First-principles data

At the HSEsol level, the europium cadmium phosphide EuCd₂P₂ in P-3m1, No. 164 shows an a-axis lattice constant of 4.296 Å and a unit cell dimension c of 7.092 Å. In experiments on EuCd2P2 (P-3m1), a = 4.325, c = 7.177 Å (trigonal CaAl2Si2-type, 298 K, XRD).
According to r²SCAN+D4, inverse spinel Fe₂CuO₄ in Imma, No. 74 has an average volume per atom of 10.5 Å³ per atom.
At the HSE06+D3 level, dolomite CaMgC₂O₆ shows an optical dielectric constant of 2.60.
According to HSEsol, rhombohedral CrBr₃ has an a-axis lattice constant of 6.300 Å and a unit cell dimension c of 19.277 Å. Experimentally, it has a = 6.29, c = 18.3 Å (DO5).
At the revPBE level, trirutile Ta₂ZnO₆ shows an average volume per atom of 12.0 Å³ per atom. As measured, Ta2ZnO6 (Pbcn) has a volume of 11.32 Å³/atom (diffraction).
According to r2SCAN, the cesium cadmium gold sulfide CsCdAuS₂ in Cmme, No. 67 has an average volume per atom of 28.9 Å³ per atom. Experiment gives it a volume of 27.93 Å³/atom (diffraction).
At the r²SCANh level, B1 LiBr (on the r2SCAN structure) shows a calculated energy gap of 6.49 eV. In the lab, it shows a band gap of 7.9 eV.
According to DD-RSH-CAM, the erbium cadmium sulfide Er₂CdS₄ in Fd-3m, No. 227 (on the r2SCAN structure) (remark: 4f levels left out) has a calculated energy gap of 2.66 eV. In experiments on it, the optical gap is 1.8 eV (spinel, approximate, optical absorption).
At the revPBE level, magnetite (Fe3O4) in Fd-3m shows a heat of formation of -1.15 eV/atom. Experiment gives it a formation enthalpy of -1118.4 kJ/mol, or -1.6559 eV/atom.
At the BEEF-vdW level, AlCaLiF₆ (LiCAF) shows an average volume per atom of 12.3 Å³ per atom. Measurements on AlCaLiF6 (P-31c) find a volume of 11.63 Å³/atom (diffraction).
At the RPBE level, the titanium bromide TiBr₂ in P-3m1, No. 164 (remark: it relaxed far from the starting structure) shows an a-axis lattice constant of 3.848 Å and a unit cell dimension c of 7.953 Å. In experiments on it, a = 3.629, c = 6.492 Å (CdI2 type).
According to LDA, Heusler MnRh₂Ge has an average volume per atom of 13.0 Å³ per atom.
According to optB88-vdW, B₄C in Cm, No. 8 (remark: in the model cell's axes, which needn't be the real crystal's) has a single-crystal elastic constant C11 of 499 GPa, a single-crystal elastic constant C12 of 94.9 GPa, a single-crystal elastic constant C13 of 91.7 GPa, a single-crystal elastic constant C33 of 547 GPa, a single-crystal elastic constant C44 of 206 GPa and a single-crystal elastic constant C66 of 185 GPa.
At the r²SCAN-L level, rock-salt NaF in Fm-3m shows a heat of formation of -2.85 eV/atom. In the lab, it shows a formation enthalpy of -571 kJ/mol (298 K).
According to HSE06+D3, Na₂MgC₂O₆ in R-3, No. 148 has a bulk elastic modulus of 79 GPa. Experiment gives Na2MgC2O6 (R-3) a bulk modulus of 71.1 GPa (single crystal, synchrotron single-crystal XRD in a diamond-anvil cell to 13.7 GPa).
At the G₀W₀@HSE06 with spin-orbit coupling level, CdCl2-type CoCl₂ in R-3m, No. 166 (on the r2SCAN+U+rVV10 structure) shows a calculated energy gap of 5.58 eV. In experiments on CoCl2 (R-3m), the optical gap is 3.35 eV (single crystal, charge-transfer absorption edge).
According to vdW-DF3-opt2, Ba2SmInTe5 in Cmc21 has a heat of formation of -1.33 eV/atom.
At the vdW-DF3-opt2 level, α-Na₃SbS₄ shows an average volume per atom of 22.7 Å³ per atom. When it is measured, the volume is 23.39 Å³/atom (diffraction).
According to B3LYP, LaRhO3 in Pnma has a heat of formation of -2.44 eV/atom.
According to r²SCAN+rVV10, the gadolinium scandium sulfide GdScS₃ in Pnma, No. 62 has a calculated energy gap of 2.07 eV. Experimentally, it has a band gap of 2.1 eV (optical band gap).
According to LAK, the chromium chloride CrCl₂ in Pnnm, No. 58 has an a-axis lattice constant of 5.990 Å, a lattice parameter b of 6.772 Å and a unit cell dimension c of 3.502 Å. In the lab, it shows a = 6.621, b = 5.957, c = 3.48 Å (diffraction, on the paper's own axes).
At the HSEsol level, rhombohedral KIO₃ shows an a-axis lattice constant of 6.204 Å and a unit cell dimension c of 7.730 Å.
At the RPBE level, alunite (KAl₃S₂O₁₄H₆) shows an a-axis lattice constant of 7.161 Å and a unit cell dimension c of 18.716 Å. Measurements on KAl3S2O14H6 (R-3m) find a = 6.97, c = 17.27 Å (alunite).
At the r2SCAN level, β-SrCN₂ in R-3m, No. 166 shows an average volume per atom of 17.2 Å³ per atom. Experiment gives SrCN2 (R-3m) a volume of 17.12 Å³/atom (293 K, diffraction).
According to r2SCAN, FeSO4 in Pnma has a cohesion energy of 4.63 eV/atom.
At the r2SCAN level, InTlP₂Se₆ in P-1, No. 2 shows an average volume per atom of 28.2 Å³ per atom. Measurements on it find a volume of 26.06 Å³/atom (175 K, diffraction).
At the r2SCAN level, intermetallic CeSn₃ in Pm-3m, No. 221 shows a Ce spin magnetic moment m_s of 0.94 μ_B.
According to vdW-DF2, spinel Ti₂LiO₄ in Fd-3m, No. 227 (remark: the same as without the splitting, since it is a metal in vdW-DF2) has a maximum phonon frequency at Γ with the non-analytical term correction of 603 1/cm.
At the r²SCAN+U with independent particles and HSE06's gap, at 589 nm level, perovskite MnRbF₃ in Pm-3m, No. 221 (on the r2SCAN+U structure) shows an index of refraction (n) of 1.52 and a Δn of 0.000. In experiments on it, the refractive index is 1.478 (at 589 nm).
According to vdW-DF-cx, the erbium chloride ErCl₃ in C2/m, No. 12 has an average volume per atom of 29.9 Å³ per atom.
According to HSE06+D3, the barium tin sulfide BaSn₂S₅ in Pccn, No. 56 has a heat of formation of -1.05 eV/atom.
According to HSE06+D3, the barium thorium selenide Ba₃ThSe₇ in Imm2, No. 44 has an a-axis lattice constant of 5.736 Å, a lattice parameter b of 12.283 Å and a unit cell dimension c of 9.414 Å.